{"compound": "NaYMgWO6", "space_group": "P21", "method": "DFT (r2SCAN)", "atomic volume [A^3/atom]": 11.4}
{"compound": "AgGaSnSe4", "space_group": "I-4, #82", "method": "DFT (r2SCAN)", "atomic volume [A^3/atom]": 27.5}
{"compound": "half-Heusler TiPtGe", "method": "hybrid DFT (HSE06)", "atomic volume [A^3/atom]": 17.4}
{"compound": "Mn5Fe3", "space_group": "Cmmm, #65", "method": "DFT (r2SCAN)", "atomic volume [A^3/atom]": 12.7}
{"compound": "B2 ScCd", "space_group": "Pm-3m", "method": "DFT (r2SCAN)", "atomic volume [A^3/atom]": 21.8}
{"compound": "Ba7Hf(BO3)6", "space_group": "R-3, #148", "method": "DFT (r2SCAN)", "atomic volume [A^3/atom]": 15.1}
{"compound": "Ti3NiO", "space_group": "Cmcm, #63", "method": "DFT (r2SCAN)", "atomic volume [A^3/atom]": 12.6}
{"compound": "orthorhombic YCrO3", "method": "DFT (r2SCAN)", "atomic volume [A^3/atom]": 10.9}
{"compound": "AgVO2(SeO3)", "space_group": "Pbcm, #57", "method": "r2SCAN+U", "atomic volume [A^3/atom]": 13.7}
{"compound": "Hf2BeSi", "space_group": "P21/m, #11", "method": "DFT (r2SCAN)", "atomic volume [A^3/atom]": 16.2}
{"compound": "Ca3Sn2O7", "space_group": "Cmc21, #36", "method": "hybrid DFT (HSE06)", "atomic volume [A^3/atom]": 13.0}
{"compound": "RbNi4Sb12", "space_group": "Im-3, #204", "method": "DFT (r2SCAN)", "atomic volume [A^3/atom]": 23.6}
{"compound": "Sc3MgCo2", "space_group": "R-3m, #166", "method": "DFT (r2SCAN)", "atomic volume [A^3/atom]": 18.1}
{"compound": "SiTe", "space_group": "Cmc21, #36", "method": "DFT (r2SCAN)", "atomic volume [A^3/atom]": 30.0}
{"compound": "Y2VO5", "space_group": "Pnma, #62", "method": "hybrid DFT (HSE06)", "atomic volume [A^3/atom]": 13.2}
{"compound": "Sr2Cu6P5", "space_group": "I4/mmm, #139", "method": "DFT (r2SCAN)", "atomic volume [A^3/atom]": 15.8, "experiment": "volume = 16.06 Å³/atom (293 K, diffraction)"}
{"compound": "Y2GaP", "space_group": "Cmcm, #63", "method": "DFT (r2SCAN)", "atomic volume [A^3/atom]": 23.6}
{"compound": "Ni2V4O9", "space_group": "Cc", "method": "r2SCAN+U+rVV10", "atomic volume [A^3/atom]": 9.8}
{"compound": "CsBrF6", "space_group": "R-3, #148", "method": "DFT (r2SCAN)", "atomic volume [A^3/atom]": 18.0, "experiment": "volume = 17.48 Å³/atom (diffraction)"}
{"compound": "KNi2S2", "space_group": "I4/mmm", "method": "DFT (r2SCAN)", "atomic volume [A^3/atom]": 18.1, "experiment": "volume = 18.44 Å³/atom (diffraction)"}
{"compound": "WAl", "space_group": "P4/nmm, #129", "method": "DFT (r2SCAN)", "atomic volume [A^3/atom]": 15.3}
{"compound": "Ba2GaGe", "space_group": "Amm2", "method": "DFT (r2SCAN)", "atomic volume [A^3/atom]": 34.7}
{"compound": "paraelectric hexagonal YMnO3", "method": "DFT (r2SCAN)", "atomic volume [A^3/atom]": 12.4, "experiment": "YMnO3 (P63cm): volume = 12.52 Å³/atom (200 K, diffraction)"}
{"compound": "beta-Zn2V2O7", "space_group": "C2/m, #12", "method": "DFT (r2SCAN)", "atomic volume [A^3/atom]": 12.1, "experiment": "volume = 12.71 Å³/atom (diffraction)"}
{"compound": "ScNi2Si3", "space_group": "I4/mmm", "method": "DFT-PBEsol", "atomic volume [A^3/atom]": 13.9}
{"compound": "La4AsTe3", "space_group": "Cmmm, #65", "method": "r2SCAN+rVV10", "atomic volume [A^3/atom]": 32.7}
{"compound": "Ag2CdGeO4", "space_group": "I-4, #82", "method": "DFT (r2SCAN)", "atomic volume [A^3/atom]": 13.9}
{"compound": "LiSrAs", "space_group": "Pnma, #62", "method": "DFT (r2SCAN)", "atomic volume [A^3/atom]": 23.2, "experiment": "volume = 23.13 Å³/atom (295 K, diffraction)"}
{"compound": "Sr2ZnS3", "space_group": "Pnma", "method": "r2SCAN+rVV10", "atomic volume [A^3/atom]": 23.3}
{"compound": "Cu2Mg(PO4)2", "space_group": "P1, #1", "method": "r2SCAN+U", "atomic volume [A^3/atom]": 10.9}
{"compound": "β-Ca2SiO4", "method": "DFT (r2SCAN)", "atomic volume [A^3/atom]": 12.3, "experiment": "volume = 12.38 Å³/atom (diffraction)"}
{"compound": "InAlO3", "space_group": "R3c, #161", "method": "DFT (r2SCAN)", "atomic volume [A^3/atom]": 10.2}